Simulation summary

r2SCAN+rVV10 run on Li2Mn3Te4 (I-42m) (remark: the magnetic order is undecided) finished: net spin moment = 0.56 μB/atom
GGA-PBE run on AcB6 (Pm-3m), spin polarization neglected finished: compression modulus = 174 GPa
r²SCAN run on Co5NbO8 (R-3m) finished: mean atomic volume = 10.7 Å^3/atom
r2SCAN+rVV10 run on Bi2VO5 (I4mm) finished: lowest energy among non-FM spin configurations, referenced to FM = -31 meV per magnetic atom
r²SCAN run on ThOsO4F4 (F-43m) finished: electronic dielectric permittivity εel (r2SCAN meta-GGA) = 1.91
r²SCAN run on LuFeGa5 (P4/mmm) finished: density = 8.18 g cm⁻³, energy relative to the most stable decomposition products = -15 meV per atom, atomisation energy per atom = 3.67 eV per atom, electronic density of states at the Fermi level N(EF) = 0.25 per eV per atom
r²SCAN run on barium monoferrite (BaFe2O4) (Fmmm) finished: largest atom-resolved magnetic moment = 3.48 μ_B, saturation magnetization = 0.00 T, lowest energy among non-FM spin configurations, referenced to FM = -330 meV per magnetic atom [experiment: BaFe2O4 (gamma, stuffed tridymite, orthorhombic Cmc2_1, Cmc21): ordered moment 3.74 μB (for Fe, 300 K, neutron powder diffraction)]
a Pourbaix diagram (r2SCAN, with tabulated energies of ions and oxides) run on Na2RhO3 (C2/m), pH: 7 finished: ΔG_pbx (pH 7, 1.23 V) = 0.39 eV per atom, atomic fraction lost to dissolution or gas evolution at pH 7 and 1.23 V (excluding O and H) = 67 %, Pilling–Bedworth ratio for the O-containing solids formed at pH 7 and 1.23 V = 0.5
r²SCAN run on RbInH2 (C2/m) finished: E_f = -0.20 eV per atom
the learned potential PET-MAD, at its own relaxed structure and not DFT's run on RbPd2H2 (P4/mbm) finished: mean atomic volume of the MLFF-optimized structure = 17.06 Å^3/atom, MLIP formation energy (MLIP-relaxed structures) = -0.227 eV per atom, energy relative to competing phases from a machine-learning potential at its own optimized geometries = 17 meV per atom
r2SCAN+rVV10 run on VSeI (P21/m) finished: E_f = -0.84 eV per atom
r²SCAN run on ScOs3B4 (Cmcm) finished: mean atomic volume = 10.7 Å^3/atom [experiment: volume 10.68 Å³/atom (diffraction)]
r²SCAN run on Ag3NiSbO5 (C2/m) (remark: the magnetic order is undecided) finished: largest atom-resolved magnetic moment = 1.64 μ_B, saturation magnetization = 0.17 T, magnitude of the spin polarization at the Fermi level = 4 %, lowest energy among non-FM spin configurations, referenced to FM = -1 meV per magnetic atom
r²SCAN run on NaCuNb2S4 (P63mc) finished: theoretical Eg (direct) = 0.78 eV
HSE run on Ni3O4 (Cmmm) finished: net spin moment = 0.00 μB/atom
r²SCAN run on lithium metaborate (LiBO2) (P41212) finished: mean atomic volume = 7.2 Å^3/atom [experiment: LiBO2 (P21/c): volume 9.26 Å³/atom (diffraction)]
r²SCAN run on kieserite-type MgSeO4·H2O (C2/c) finished: shear modulus μ = 28 GPa, tensile modulus = 72 GPa
r²SCAN run on LaOS (Cmce) finished: shear modulus μ = 43 GPa, tensile modulus = 111 GPa
HSE run on thallium(III) oxychloride (TlOCl) (Pmmn) finished: theoretical Eg (direct) = 2.20 eV
r²SCAN run on CdRh2Se4 (Fd-3m) finished: net spin moment = 0.00 μB/atom
r2SCAN+rVV10 run on silver bismuth ditelluride (AgBiTe2) (P3m1) finished: shear modulus μ = 12 GPa, tensile modulus = 33 GPa
r²SCAN run on NaLiTa2O6 (I4/mmm) finished: net spin moment = 0.00 μB/atom
r²SCAN run on LiFeH2 (R-3m) finished: mean atomic volume = 7.6 Å^3/atom
GGA-PBE run on LiCl (P63/mmc) finished: mean atomic volume = 20.1 Å^3/atom [experiment: LiCl (Fm-3m): volume 17.00 Å³/atom (diffraction)]
r²SCAN run on ordered Ta1.5Nb0.5O3 (R-3) finished: net spin moment = 0.00 μB/atom
GGA-PBE run on NaLaPtSn (F-43m) finished: E_f = -0.67 eV per atom
r2SCAN+rVV10 run on Mn6As2Se3 (R3m) finished: theoretical Eg (direct) = 1.23 eV
r2SCAN+rVV10 run on Li3BiHgS4 (Cm) finished: mean atomic volume = 21.4 Å^3/atom
HSE run on carbonyl sulphide (COS) (R3m) finished: theoretical Eg (direct) = 6.08 eV
r2SCAN+rVV10 run on CsC (Pnma) finished: net spin moment = 0.00 μB/atom
r²SCAN run on potassium chlorate(V) (KClO3) (Pnma) finished: E_f = -0.81 eV per atom [experiment: KClO3 (P21/m): formation enthalpy -397.73 kJ/mol (298.15 K)]
r2SCAN+rVV10 run on cesium hexafluoroaurate(V) (CsAuF6) (R-3) finished: mean atomic volume = 16.8 Å^3/atom